When monoclinic Cd₄SSe₂Te (space group No. 6) (uniaxial strain ∥ [010]: -0.75%) is calculated with PBE, the computed Eg^dir is 0.207 eV.
We ran PET-MAD-S 1.6 (machine-learned potential) on orthorhombic Sc₂GaAlN₄ (space group No. 44) and found that its compression modulus is 208 GPa.
When cubic Pt₂AuSn (space group No. 225) is calculated with PBE, the average volume per atom is 18 Å³/atom.
When AgInSeS (space group I212121) (+1% biaxial strain in the (010) plane) is calculated with PBE, the maximum distance from S to its first-shell neighbors is 2.566 Å and the out-of-plane strain ε⊥ for the (010) orientation is -1.376 %.
We ran LAK on tetragonal gadolinium vanadate (space group No. 141) (-2% (110) biaxial strain) and found that its computed band gap is 3.4 eV.
We ran PW91 on Zr2SiC3 (space group Cm) (remark: doubtful: it includes the strain energy of another functional's geometry) and found that its enthalpy of formation is 0.2 eV per atom.
When ZrTi3O8 (space group P2) is calculated with MACE-MPA-0 (machine-learned potential), the average volume per atom is 11 Å³/atom.
We ran MACE-MPA-0 (machine-learned potential) on hexagonal Ti₃Co₃GeSi₂ (space group No. 189) ((0001) in-plane biaxial strain of +1.6%, no out-of-plane cell relaxation) and found that its energy relative to the unstrained structure is 7.686 meV per atom and its average in-plane stress (σxx + σyy)/2 (tensile > 0) is 5.511 GPa.
When rhombohedral In₂PAs (space group No. 160) is calculated with PET-MAD-S 1.6 (machine-learned potential), the G_VRH is 26.40 GPa, the E_Hill is 69.08 GPa, the c11 is 101.5 GPa, the c12 is 42.20 GPa, the c13 is 36.23 GPa and the c33 is 109.2 GPa.
When orthorhombic InGaPAs (space group No. 25) (-0.75% (001) biaxial strain) is calculated with HSE06, the computed band gap is 0.9 eV.
We ran LDA on BaPbZr2O6 (space group Pmm2) (+3% biaxial strain in the (001) plane) (remark: doubtful) and found that its directional harmonic mean hole mass ⟨1/mh*⟩⁻¹ is 1.613 mₑ.
When orthorhombic silver ferrite (space group No. 63) is calculated with r2SCAN, the maximum atom-resolved spin moment is 3.886 μ_B.
We ran r2SCAN on tetragonal CaAl₂HfO₆ (space group No. 123) and found that its CBM effective mass is 0.60 mₑ.
When cubic aluminum nitride (space group No. 216) (pressure: 3 GPa) is calculated with PW91 (remark: without LO-TO splitting), the maximum zone-center phonon frequency (no LO-TO splitting) is 652 cm^-1. In experiments on AlN (F-43m), the highest zone-centre phonon is 646 cm⁻¹ (film, infrared spectroscopic ellipsometry).
We ran LAK on InGaN2 (space group Pmc21) (+1.5% uniaxial strain along [010]) and found that its computed band gap is 1.2 eV. In experiments on In0.5Ga0.5N (alloy, wurtzite, P63mc), the band gap is 1.75 eV (film, 295 K, optical absorption).
When tetragonal Ba₂HfZrO₆ (space group No. 123) (pressure: 6 GPa) is calculated with PBE0@PBE, the computed band gap is 6.0 eV.
We ran PBE on A15 Ti₃Hg and found that its electronic density of states near the Fermi level (within about 0.2 eV) is 0.874 states/eV per atom.
When trigonal Al₃PAs₂ (space group No. 156) is calculated with PET-MAD-S 1.6+D3(BJ) (machine-learned potential), the compression modulus is 74 GPa.
When orthorhombic zinc silicon nitride (space group No. 33) (uniaxial strain ∥ [010]: +1.5%) is calculated with PBE+D3(BJ), the CBM effective mass is 0.34 mₑ.
We ran PBE on MgZrH3 (space group Cmcm) and found that its computed band gap is 0.0 eV.
When monoclinic W₂Mo₂S₅Se₃ (space group No. 6) (+2.4% strain along the [100] axis, no transverse cell relaxation) is calculated with HSE06@PBE, the computed band gap is 1.2 eV.
When tetragonal Ag₂SnPbI₆ (space group No. 83) is calculated with PBE, the D_calc is 4.940 g/cm^3, the average nearest-neighbour interatomic distance is 3.188 Å, the cell parameter a is 8.538 Å, the cell parameter along the c axis is 6.008 Å and the average nearest-neighbor distance at the 8-coordinate Ag site is 3.906 Å.
We ran optB88-vdW on monoclinic Y₆ScInN₈ (space group No. 10) (+0.5% (001) biaxial strain) and found that its average volume per atom is 14 Å³/atom.
We ran LDA on anatase (titanium dioxide) (+1.5% (001) biaxial strain) and found that its computed band gap is 1.8 eV. Measurements on unstrained TiO2 (anatase, I41/amd) find a band gap of 3.21 eV (indirect).
When rhombohedral gallium phosphide (space group No. 166) (-1% (112̄0) biaxial strain) is calculated with PBE+D4, the average volume per atom is 20 Å³/atom. Measurements on unstrained GaP (F-43m) find a volume of 20.24 Å³/atom (diffraction).
We ran LDA (VWN)+U on CdCl2-type nickel chloride and found that its net magnetic moment μ is 0.7 μB/atom.
We ran r2SCAN on hexagonal tungsten carbide (-1.5% (0001) biaxial strain) and found that its average volume per atom is 10 Å³/atom. In the lab, unstrained WC (P-6m2) shows a volume of 10.38 Å³/atom (300 K, diffraction).
When trigonal BAl₂N₃ (space group No. 156) (pressure: 3 GPa) is calculated with PBEsol, the average volume per atom is 9 Å³/atom.
We ran r2SCAN on tetragonal AgTiCo₆C₂ (space group No. 123) (remark: doubtful) and found that its average volume per atom is 11 Å³/atom.
We ran r2SCAN on Ti2V2Si3Ge (space group Pm) and found that its electronic density of states near the Fermi level (within about 0.2 eV) is 0.637 states/eV per atom.
When monoclinic WMo₃ (space group No. 10) (+3% (001) biaxial strain) is calculated with PBEsol, the average volume per atom is 16 Å³/atom.
When monoclinic Hf₂TiSnS₈ (space group No. 8) (-1.5% (100) biaxial strain) is calculated with PBE+D3(BJ), the CBM effective mass is 0.49 mₑ.